Simulation summary

SrCoNO₂ (space group P4/mmm) was studied in PET-OMat-S (machine-learned potential) (remark: without LO-TO splitting), where its highest phonon wavenumber at q = 0 (without LO–TO splitting) equals 464 cm^-1. rock-salt MgSe (space group Fm3̄m) was studied in PBEsol, where its atomic volume equals 20.2 A^3/atom. ordered Hf₀.₅Ti₀.₅Te₂ (space group P4̄m2) was studied in HSE03, where its calculated band gap equals 0.00 eV. CaAl2Si2 (space group P-3m1) (+1% biaxial strain in the (0001) plane) was studied in PBEsol, where its atomic volume equals 20.9 A^3/atom. As measured, unstrained CaAl2Si2 (P-3m1) has a volume of 21.11 Å³/atom (diffraction). Within PBE, NaMnH₃ (space group Pm3̄m) ((111)-plane biaxial strain: +1.5%, cell clamped out of plane) (remark: not the ground state; doubtful: it includes the strain energy of another functional's geometry) is found to have an E_strain of -2.605 meV per atom. Within rSCAN, purple gold (Al₂Au) is found to have an atomic volume of 18.1 A^3/atom. As measured, Al2Au (Fm-3m) has a volume of 18.00 Å³/atom (diffraction). Al₃NPAs (space group P3m1) (ε_[0001] = -0.75%, uniaxial) was studied in PBE, where its lattice constant a equals 3.694 angstrom, its cell length c equals 9.102 angstrom, its mass per unit volume equals 3.100 g/cm^3, its average nearest-neighbor distance equals 2.161 angstrom, its shortest Al–neighbor distance in the first coordination shell equals 1.894 angstrom and its maximum first-shell bond length around aluminum equals 2.444 angstrom. Mg₉TmCo₂ (space group P6/mmm) was studied in PBE, where its E_form equals 0.09 eV per atom.